Calculated properties

orthorhombic ordered In0.25Ga0.5Al0.25Sb (Pmm2), -0.8% biaxial strain parallel to (001) / DFT (r2SCAN) / mean atomic volume 30 Å^3/atom
monoclinic Ni2Cu3 (C2/m), -2.4% biaxial strain parallel to (001) / DFT (r2SCAN) (remark: doubtful) / electronic DOS in a window of about ±0.2 eV centered on the Fermi energy 0.695 states/eV per atom
orthorhombic HfSiO4 (Cmmm), -3% biaxial strain parallel to (001), zero out-of-plane strain / PET-OMAD-S (machine-learned potential) (remark: without LO-TO splitting) / highest optical phonon frequency at Γ 937 cm⁻¹ [observed: unstrained HfSiO4 (I41/amd): highest zone-centre phonon = 1018 cm⁻¹ (Raman spectroscopy)]
hexagonal AlBNSb (P-6m2), at the lattice parameters of AlBNAs / PBE+D3(BJ) (remark: doubtful) / minimum optical phonon frequency ω_min at the Γ point (imaginary modes negative) -366.8 cm⁻¹
InBPSb (P3m1) / PET-MAD-S 1.6 (machine-learned potential) / minimum optical phonon frequency ω_min at the Γ point (imaginary modes negative) 67.57 cm⁻¹
rhombohedral ordered Cd0.5Zn0.5Se0.5Te0.5 (R3m), -2.4% biaxial strain parallel to (10-10) / DFT (LDA) (remark: without LO-TO splitting) / highest optical phonon frequency at Γ 201 cm⁻¹
hcp Al (P63/mmc) / SCAN / electronic DOS in a window of about ±0.2 eV centered on the Fermi energy 0.413 states/eV per atom
tetragonal Fe2PtNi9 (P4/mmm), +3% biaxial strain parallel to (001) / DFT (PBEsol) / perpendicular strain ε_⊥ along the (001) normal -3.644 %
zincblende GaN (F-43m) / DFT (PBE) / mass per unit volume 5.912 g/cm3 / mean nearest-neighbour distance 1.969 Å / unit cell dimension a 4.548 Å / avg. NN distance at the N site (4 neighbors) 1.969 Å [observed: density = 6.095 g/cm³ (zincblende), a = 4.52 Å (cubic, 300 K)]
rhombohedral Hf2Ta3C5 (R-3m) / DFT (r2SCAN) (remark: doubtful: it includes the strain energy of another functional's geometry) / enthalpy of formation -0.9 eV per atom
monoclinic ordered WS1.25Se0.75 (Cm), 25% unlike-species pairs, Cm ordering / PET-MAD-S 1.6+D3(BJ) (machine-learned potential) / relative energy taking the Cm atomic ordering with 35% unlike-species pairs as zero -0.519 meV per atom
cubic Sr4GeBr4 (P-43m) / PBE+D3(BJ) (remark: without LO-TO splitting) / highest optical phonon frequency at Γ 155 cm⁻¹
monoclinic Sc5Al2N7 (C2/m) / r2SCAN+rVV10 / calculated minimum vertical band gap 1.704 eV
tetragonal MgAl2S2Se2 (I41md), +2.4% biaxial strain parallel to (001) / DFT (PBEsol) / unit cell dimension a 7.549 Å / cell parameter along the c axis 10.13 Å / mass per unit volume 3.453 g/cm3 / mean nearest-neighbour distance 2.459 Å / shortest Mg–neighbor distance in the first coordination shell 2.447 Å / d_max from Mg to its first coordination shell 2.542 Å
Sc7InN8 (Cmmm) / DFT (LDA) / mean atomic volume 11 Å^3/atom
Zn4SnSiO8 (F-43m) / DFT (PBEsol) (remark: doubtful) / harmonic mean of the directional hole effective masses 1.761 mₑ
rhombohedral GdAu3Al7 (R-3c) / PBEsol+U / magnetization M 0.6 μB per atom
geversite (PtSb2) / DFT (r2SCAN) (remark: without LO-TO splitting) / highest optical phonon frequency at Γ 200 cm⁻¹ [observed: highest zone-centre phonon = 202 cm⁻¹ (single crystal, 295 K, far-infrared reflectivity)]
VZr (Pm-3m) / PBE+rVV10L / calculated E_gap 0.0 eV
monoclinic ordered Sc0.25In0.25Al0.5N (Pm) / DFT (PBEsol) / calculated E_gap 2.0 eV
thortveitite-type In2Ge2O7 (C2/m), +0.5% uniaxial strain along [001] / PET-OMat-S (machine-learned potential) / mean atomic volume 14 Å^3/atom [observed: unstrained In2Ge2O7 (C2/m): volume = 12.54 Å³/atom (diffraction)]
PbGa5P4 (R3m) / DFT (PBE) / electronic DOS in a window of about ±0.2 eV centered on the Fermi energy 0.093 states/eV per atom
monoclinic ordered Cd0.5Zn0.5WO4 (P2), +1.6% biaxial strain parallel to (100) / PBE0 / calculated minimum vertical band gap 5.000 eV
MgYAuCd (F-43m) / DFT (LDA) / electronic DOS in a window of about ±0.2 eV centered on the Fermi energy 0.514 states/eV per atom / mean magnitude of the group velocity on the Fermi surface 6.387 10⁵ m/s
tetragonal ZrWO5 (I4mm) / PET-OMat-S (machine-learned potential) (remark: without LO-TO splitting) / highest optical phonon frequency at Γ 977 cm⁻¹
eta-Cu2In / DFT (r2SCAN) / mean atomic volume 15 Å^3/atom
rhombohedral ordered Nb0.5Ta0.5C (R-3m) / SevenNet-0 (machine-learned potential) / mean atomic volume 11 Å^3/atom
HfSSe (P-3m1), at 4 GPa / PBE+D3(BJ) (remark: without LO-TO splitting) / highest optical phonon frequency at Γ 337 cm⁻¹
zincblende CuCl (F-43m), +1.5% [110] uniaxial strain / GW (G₀W₀@PBE) / calculated minimum vertical band gap 1.430 eV [observed: unstrained CuCl (F-43m): optical gap = 3.2 eV (Z3 exciton absorption)]
Hf2MoN3 (P-3m1) / PET-MAD-S 1.6 (machine-learned potential) / G_VRH 96.49 GPa / aggregate Young's modulus Y (VRH) 255.7 GPa / elastic tensor component C11 363.3 GPa / elastic tensor component C12 196.6 GPa / elastic tensor component C13 172.1 GPa / elastic tensor component C33 386.1 GPa
orthorhombic ordered W0.5Mo0.5 (Cmmm), +1.5% biaxial strain parallel to (010), zero out-of-plane strain / LAK (remark: doubtful) / strain energy 13.54 meV per atom
L10 AuAg (P4/mmm), +3% [100] uniaxial strain / DFT (PBE) / minimum optical phonon frequency ω_min at the Γ point (imaginary modes negative) 94.61 cm⁻¹